DFT results

HISS gives CuGaSeS (space group I212121) a theoretical bandgap energy E$_{g}$ from HISS of 2.31 eV and an offset of the lowest direct gap above the band gap calculated with HISS of 0.00 eV. Experimentally, CuGaSeS (I-42d) has an optical gap of 1.92 eV (temperature not clearly stated, probably 77 K, absorption).
DFT-PBEsol gives Li2RhGa (space group F-43m) a formation energy per atom of -0.46 eV atom⁻¹.
the study of adsorption in HSE06+D4 (starting from r²SCAN's structures) gives the (100) cubic nickel monoxide surface a HSE06-D4 adsorption energy of OH of 1.826 eV.
DFT-r2SCAN predicts that moganite-type aluminum orthophosphate has a volume of 12.9 Å3/atom. Experimentally, it has a volume of 12.82 Å³/atom (300 K, diffraction).
RPBE predicts that the (001) surface of Y4ZrN5 (space group I4/m) (remark: on (001), N next to Y, H to N) has an E$_{ads}$(dissociated NH$_{3}$, adjacent fragments, RPBE) of -0.42 eV.
DFT-r2SCAN predicts that the (311) NbRuB surface (space group Pmma) (remark: on (311), next to Nb and Ru) has a H$_{2}$O dissociation barrier relative to the adsorbed molecule at the r2SCAN level of 0.30 eV, a dissociative chemisorption energy of H$_{2}$O with fragments on neighbouring sites at the r²SCAN level of -2.52 eV and an energy of the H$_{2}$O dissociation transition state with the r2SCAN functional of -0.782 eV.
DFT-HSE06 predicts that NiNb$_{2}$O$_{6}$ (nickel niobate) (space group P4$_{2}$/mnm) has a theoretical smallest direct band-gap energy E$_{g}$,dir of 3.67 eV, a mass per unit volume of 5.59 g/cm³ and an E$_{compound}$ − E$_{competing}$ phases of 27 meV/atom. Experiment gives NiNb2O6 (columbite-type orthorhombic, Pbcn) a band gap of 2.2 eV.
the study of a defect (r²SCAN+rVV10, against HSE06's band edges) predicts that the H$_{\mathrm{i}}$ defect in In$_{3}$GaSb$_{4}$ (space group P$\bar{4}$3m) has an E$_{f}$(defect) at E$_{F}$ = (E$_{V}$ + E$_{C}$)/2 for the most favorable chemical potentials of 1.72 eV.
DFT-r2SCAN predicts that Y$_{2}$ZnSi$_{3}$ (space group Imm2) has a volume of 19.1 Å3/atom.
DFT-r2SCAN gives AcGe$_{2}$ (space group I4$_{1}$/amd) a lowest antisite pair formation energy of 5.70 eV.
r²SCANh predicts that Ca$_{7}$Ag$_{16}$CuSe$_{16}$ (space group Cm) has a mass per unit volume of 5.99 g/cm³ and an E$_{compound}$ − E$_{competing}$ phases of 31 meV/atom.
DFT-r2SCAN predicts that the (131) ZnSc$_{6}$S$_{4}$ surface (space group C2/m) (remark: on (131), next to Sc) has a NH$_{3}$ dissociation barrier relative to the adsorbed molecule at the r2SCAN level of 0.81 eV, an energy of the NH$_{3}$ dissociation transition state with the r2SCAN functional of -0.137 eV and a dissociative chemisorption energy of NH$_{3}$ with fragments on neighbouring sites at the r²SCAN level of -2.32 eV.
DFT-HSE06 predicts that RuSi$_{2}$ (space group Cmce) has a theoretical energy band gap of 1.12 eV.
EOM-CCSD predicts that MgTe (magnesium telluride) (space group F$\bar{4}$3m) has a mean photon energy of the F-centre absorption band by equation-of-motion CCSD of 2.29 eV, a lowest F-center absorption energy (EOM-CCSD) of 2.29 eV and an EOM-CCSD splitting of the F-centre absorption band of 0.00 eV.
r²SCAN+rVV10 predicts that V$_{4}$Zn$_{5}$ (space group I4/mmm) has a shear modulus of 60 GPa and a modulus of elasticity of 153 GPa.
r²SCAN+U gives Ca$_{12}$Fe$_{8}$HfZr$_{7}$Si$_{4}$O$_{48}$ (space group P$\bar{1}$) a total magnetic moment per atom of 0.00 μB/atom.
DFT-r2SCAN gives Ca$_{2}$PdAl$_{3}$ (space group Cm) a mass per unit volume of 3.41 g/cm³, an E$_{compound}$ − E$_{competing}$ phases of 71 meV/atom, a cohesive energy E$_{c}$ of 3.70 eV atom⁻¹ and a Fermi-level density of states of 0.34 per eV per atom.
DFT-r2SCAN gives the S$_{\mathrm{i}}$ defect in AlGe (space group P$\bar{1}$) a binding energy E$_{b}$ of one inserted S atom of 0.08 eV, a volume occupied by a single inserted S atom of 21.5 Å³ and a ΔM$_{tot}$ of the cell on adding one S atom of 0.00 μ_B.
DFT-r2SCAN gives the (10-17) surface of UHf4C5 (space group R-3m) a surface formation energy of 2.18 J m⁻².
DFT-PBEsol gives Pt$_{5}$AgSi (space group P4/mmm) a total magnetic moment per atom of 0.00 μB/atom.
DFT-r2SCAN gives β-magnesium molybdate a mass per unit volume of 3.81 g/cm³, an E$_{compound}$ − E$_{competing}$ phases of -46 meV/atom and a cohesive energy E$_{c}$ of 5.61 eV atom⁻¹.
DFT-PBEsol predicts that Zr$_{2}$TaGe$_{2}$ (space group P4/mbm) has a formation energy per atom of -0.80 eV atom⁻¹.
DFT-r2SCAN predicts that YTaPt$_{6}$ (space group P4/mmm) has a volume of 16.4 Å3/atom.
DFT-HSE06 predicts that Bi$_{3}$SbTe$_{6}$ (space group R3m) has a theoretical smallest direct band-gap energy E$_{g}$,dir of 0.74 eV and a theoretical band gap with SOC of 0.06 eV.